Compound & Symmetry & Case & Functional & Cell volume per atom [Å³ per atom] & experiment \\
\hline
orthorhombic ordered W0.5Mo0.5O3 & Pmm2 & +1% equibiaxial strain in (010) & DFT-PBEsol & 14.2 & - \\
orthorhombic Mg2PbSnS4 & Cmmm & - & PET-OMAD-S (machine-learned potential) & 21.5 & - \\
diamond-cubic germanium & Fd-3m & - & GFN1-xTB (tight binding) & 24.4 & volume 22.63 Å³/atom (diffraction) \\
NiCu5 & C2/m & - & DFT-r2SCAN & 11.3 & - \\
orthorhombic WTa3O8 & Cmmm & - & revPBE & 11.9 & - \\
rhombohedral BiSb3Se6 & R3m & -3% equibiaxial strain in (0001) & DFT (LDA) & 25.2 & - \\
CuPt-ordered InAs0.5Sb0.5 & - & +1% equibiaxial strain in (10-10) & CHGNet 0.3.0 (machine-learned potential) & 32.7 & - \\
trigonal Hf2SnSe6 & P-3m1 & - & rev-vdW-DF2 & 25.4 & - \\
monoclinic TaNb5P6 & Cm & - & DFT-r2SCAN & 15.9 & - \\
rock salt magnesium oxide & - & -1.5% equibiaxial strain in (111) & DFT-PBE & 9.6 & unstrained MgO (Fm-3m): volume 9.34 Å³/atom (diffraction) \\
tetragonal MnCo7 & P4/mmm & +3% equibiaxial strain in (001) & MEAM (force field) & 11.3 & - \\
monoclinic Sr2LaMn3O9 & C2/m & - & PBE+U & 11.8 & - \\
MgZnO2 & R-3m & +2.4% biaxial strain in the (0001) plane & optB88-vdW & 10.2 & - \\
rhombohedral ordered Ge0.125Si0.875 & R3 & - & DFT-PBEsol & 18.3 & - \\
trigonal HfTi2N3 & P-3m1 & under uniaxial strain of -1.5% in the [0001] direction & optB88-vdW & 10.2 & - \\
orthorhombic ordered Ni2Ge0.25Si0.75 & Imm2 & - & r2SCAN+rVV10 & 10.8 & - \\
trigonal ordered Sn0.75Ge0.25S0.5Se1.5 & P-3m1 & - & PET-OMAD-S+D3(BJ) (machine-learned potential) & 22.0 & - \\
monoclinic VTa2NbO8 & Pm & - & PET-OMat-S (machine-learned potential) & 12.2 & - \\
rhombohedral Hg2AsCl & R3m & - & PW91 & 29.3 & - \\
InSc2AlN4 & P3m1 & - & optB88-vdW & 13.9 & - \\
rhombohedral ordered Ga0.5Al0.5As0.5Sb0.5 & R3m & - & PET-OMat-S (machine-learned potential) & 26.7 & - \\
tetragonal ordered Hf0.4Ti0.6N & I4/mmm & - & PET-OMat-S (machine-learned potential) & 10.6 & - \\
rhombohedral YTlO3 & R32 & - & DFT (LDA) & 14.2 & - \\
tetragonal Sr2RuSnO6 & P4/mbm & - & SevenNet-0 (machine-learned potential) & 13.2 & - \\